[r²SCAN+D3(BJ)] Ga₂Fr₂Sb₂O [C2/m]: calculated direct band gap = 0.704 eV
[r²SCAN+SOC] Cu₂TaAg [P6̄m2]: V/N = 15.0 Å³/atom
[PBEsol] InZnTlCl₆ [P312]: bulk elastic modulus = 22 GPa
[HSE06] trigonal BaSi2 [P-3m1], at 4 GPa: V/N = 23.8 Å³/atom; vs expt.: BaSi2 (P-3m1) at ambient pressure: volume = 25.20 Å³/atom (diffraction)
[HSE06] Pb₅Sn₃Rh₄ [P4̄3m]: ΔE_f = -0.29 eV atom⁻¹
[vdW-DF2] PbSi₆C [P4̄2m]: electronic density of states near the Fermi level (within about 0.2 eV) = 0.153 states/eV per atom
[HSE06+D3(BJ)] Mo2W2Se7S [Cm]: MoWSe₄–MoWS₄ mixing energy (P6̄m2 endmembers as reference) = 6.533 meV/atom
[HSE06] GaAlLaCaSi₂ [C2/m]: electronic density of states near the Fermi level (within about 0.4 eV) = 0.340 states/eV per atom, CaLaAl₂Si₂–CaLaGa₂Si₂ mixing energy (P3̄m1 endmembers as reference) = 1.426 meV/atom
[r2SCAN] Co₂RuFeZr₂Sc₂ [I4mm]: electronic density of states near the Fermi level (within about 0.4 eV) = 0.434 states/eV per atom, ω_max(Γ) of the simulation cell = 307.9 cm-1, ScZrRuCo–ScZrFeCo mixing energy (P4mm endmembers as reference) = 6.560 meV/atom
[PBEsol] Mo₂NbHf [Fm3̄m]: Debye temperature Θ_D from the average sound velocity = 274.5 K
[PBE0] NiCu₂SiO₄ [P2/m], -0.8% [001] uniaxial strain: magnetic moment = 0.25 μB per atom
[mBJ] AlInSc₂N₄ [P4mm]: harmonic average of the effective mass of holes over crystal directions = 0.672 m0